{"compound": "rhombohedral TaS2H", "space_group": "R3m", "method": "optB88-vdW", "bulk modulus [GPa]": 61}
{"compound": "FeAl", "space_group": "Imma", "system": "+3% biaxial strain in the (001) plane", "method": "PBEsol", "volume [Å³ per atom]": 12.7, "experiment": "unstrained FeAl (Pm-3m): volume = 12.32 Å³/atom (diffraction)"}
{"compound": "γ''-NbNi3", "system": "+1% axial strain in the [110] direction", "method": "PBEsol", "density of states within about 0.2 eV of the Fermi level [states/eV per atom]": 0.421, "mean Fermi velocity [10⁵ m/s]": 4.002, "energy relative to the unstrained cell [meV/atom]": 1.040, "uniaxial stress, positive in tension [GPa]": 2.704}
{"compound": "tetragonal PtTiCuAl", "space_group": "P42/mmc", "method": "HSE06", "remark": "doubtful", "lowest optical phonon at the zone centre (negative if imaginary) [cm⁻¹]": 46.01}
{"compound": "monoclinic ordered Sc0.25In0.25Al0.5N", "space_group": "C2/m", "method": "TASK", "electron effective mass [electron masses]": 0.61}
{"compound": "tetragonal MgNi2Ga", "space_group": "P4/mmm", "method": "PET-OMat-S (machine-learned potential)", "shear modulus (Hill average) [GPa]": 44.91, "Young's modulus (Hill average) [GPa]": 120.1, "elastic constant C11 [GPa]": 193.7, "elastic constant C12 [GPa]": 57.85, "elastic constant C13 [GPa]": 117.0, "elastic constant C33 [GPa]": 135.9}
{"compound": "rhombohedral BaCuSn2", "space_group": "R-3m", "method": "MACE-MPA-0 (machine-learned potential)", "elastic constant C44 [GPa]": 22.54, "Poisson's ratio (Hill average)": 0.284, "longitudinal speed of sound in a polycrystal [km/s]": 3.067, "transverse speed of sound in a polycrystal [km/s]": 1.684, "elastic Debye temperature [K]": 182.5}
{"compound": "Mg2NbZn3", "space_group": "P4/mmm", "method": "MACE-MPA-0 (machine-learned potential)", "remark": "doubtful: it relaxed to a cell whose proportions differ from the given one's by over 8%", "elastic constant C44 [GPa]": 47.68, "Poisson's ratio (Hill average)": 0.304, "longitudinal speed of sound in a polycrystal [km/s]": 4.493, "transverse speed of sound in a polycrystal [km/s]": 2.384, "elastic Debye temperature [K]": 308.9}
{"compound": "trigonal SrP2O6", "space_group": "P-31m", "method": "PBEsol", "remark": "doubtful", "hole mass (harmonic mean over directions) [m_e]": 5.315}
{"compound": "Au2Al", "space_group": "P-62m", "method": "r2SCAN-L", "density of states within about 0.2 eV of the Fermi level [states/eV per atom]": 0.313}
{"compound": "orthorhombic Au2AgAl", "space_group": "Immm", "method": "PBEsol", "remark": "without LO-TO splitting", "highest zone-center phonon [cm⁻¹]": 235}
{"compound": "hexagonal AlSb", "space_group": "P63/mmc", "system": "-1% isotropic strain within the (0001) plane", "method": "HSE06", "volume [Å³ per atom]": 22.8, "experiment": "unstrained AlSb (F-43m): volume = 28.86 Å³/atom (diffraction)"}
{"compound": "rhombohedral Ba2BiTaO6", "space_group": "R-3", "system": "-1% isotropic strain within the (10-10) plane", "method": "PBEsol", "static dielectric constant": 71.0}
{"compound": "Ti6Cd2Cu", "space_group": "Fmmm", "method": "AM05", "remark": "doubtful: it includes the strain energy of another functional's geometry", "energy of mixing from Ti2Cd and Ti2Cu in the I4/mmm structure [meV/atom]": 37.53}
{"compound": "rhombohedral AgInTe2", "space_group": "R3m", "method": "vdW-DF-cx", "volume [Å³ per atom]": 33.7, "experiment": "AgInTe2 (I-42d): volume = 33.02 Å³/atom (diffraction)"}
{"compound": "rhombohedral In4NPAs2", "space_group": "R3m", "system": "under uniaxial strain of +2% in the [1-100] direction, other dimensions fixed", "method": "r2SCAN", "lowest optical phonon at the zone centre (negative if imaginary) [cm⁻¹]": 36.39}